{"compound": "Cd3BeS3Se", "space_group": "P3m1", "method": "PET-MAD-S 1.6 (machine-learned potential)", "elastic constant C44 [GPa]": 15.53, "Poisson's ratio (Hill average)": 0.400, "longitudinal speed of sound in a polycrystal [km/s]": 4.072, "transverse speed of sound in a polycrystal [km/s]": 1.659, "elastic Debye temperature [K]": 195.7}
{"compound": "ordered Sn₀.₂₅Ge₀.₁₂₅Si₀.₆₂₅", "space_group": "#156", "method": "PET-MAD-S 1.6 (machine-learned potential)", "elastic constant C44 [GPa]": 31.62, "Poisson's ratio (Hill average)": 0.280, "Vickers hardness (empirical estimate) [GPa]": 5.326, "longitudinal speed of sound in a polycrystal [km/s]": 5.394, "transverse speed of sound in a polycrystal [km/s]": 2.983, "elastic Debye temperature [K]": 345.0}
{"compound": "Ga₂AlSb₃", "space_group": "#156", "method": "SevenNet-l3i5 (machine-learned potential)", "elastic constant C44 [GPa]": 15.29}
{"compound": "TaW", "space_group": "#221", "method": "r²SCAN", "elastic constant C44 [GPa]": 56.11, "Poisson's ratio (Hill average)": 0.382, "longitudinal speed of sound in a polycrystal [km/s]": 4.380, "transverse speed of sound in a polycrystal [km/s]": 1.912, "elastic Debye temperature [K]": 250.7}
{"compound": "rock-salt lanthanum monosulfide", "experimental value": "Debye temperature = 276 K (calorimetric, low-temperature specific heat)", "method": "PBE", "elastic constant C44 [GPa]": 19.31, "Poisson's ratio (Hill average)": 0.307, "longitudinal speed of sound in a polycrystal [km/s]": 4.873, "transverse speed of sound in a polycrystal [km/s]": 2.572, "elastic Debye temperature [K]": 290.5}
{"compound": "HfSiC₂", "space_group": "#115", "method": "r²SCAN+rVV10", "elastic constant C44 [GPa]": 26.74, "Poisson's ratio (Hill average)": 0.380, "longitudinal speed of sound in a polycrystal [km/s]": 5.759, "transverse speed of sound in a polycrystal [km/s]": 2.538, "elastic Debye temperature [K]": 362.8}
{"compound": "Hf3S4Se2", "space_group": "P-3m1", "method": "PBE+D3(BJ)", "elastic constant C44 [GPa]": 12.41, "Poisson's ratio (Hill average)": 0.209}
{"compound": "Ni₂CoPtAl₄", "space_group": "#123", "method": "MACE-MPA-0 (machine-learned potential)", "elastic constant C44 [GPa]": 102.4, "Poisson's ratio (Hill average)": 0.337, "longitudinal speed of sound in a polycrystal [km/s]": 5.875, "transverse speed of sound in a polycrystal [km/s]": 2.912, "elastic Debye temperature [K]": 418.7}